1. orthorhombic ZnGeN2 (space group Pna21): AM05 formation energy -0.35 eV/atom
2. ZrCl2, sheet: PET-MAD-S 1.6 (machine-learned potential) formation energy -1.91 eV/atom
3. B2 AuMg (space group Pm-3m): PET-MAD-S 1.6 (machine-learned potential) formation energy -0.60 eV/atom
4. CuGaSn (space group I4mm): r2SCAN+D3(BJ) (remark: doubtful: it includes the strain energy of another functional's geometry) formation energy 0.18 eV/atom
5. Sr2HfZrO6 (space group I4/m): PBE (remark: doubtful: it includes the strain energy of another functional's geometry) formation energy -3.33 eV/atom
6. WReS4 (space group P-3m1): BLYP (remark: doubtful: it includes the strain energy of another functional's geometry) formation energy -0.43 eV/atom
7. LuS (space group P63mc): PET-OMAD-S (machine-learned potential) formation energy -1.49 eV/atom [observed: LuS (Fm-3m): formation enthalpy = -416.6 kJ/mol, or -2.159 eV/atom (powder, 298 K, Knudsen effusion mass spectrometry with Gibbs-Duhem integration)]
8. Sr2SnTiO6 (space group P4/mmm): PBEsol formation energy -2.79 eV/atom
9. HfWN (space group Cm): r²SCAN formation energy -0.89 eV/atom
10. LaSc4Al2N7 (space group I4mm): MS2 (remark: doubtful: it includes the strain energy of another functional's geometry) formation energy -1.52 eV/atom
11. SiSn (space group P63mc): rSCAN (remark: doubtful: it includes the strain energy of another functional's geometry) formation energy 0.16 eV/atom
12. TaSiC2 (space group P3m1): PET-OMat-S (machine-learned potential) formation energy 0.02 eV/atom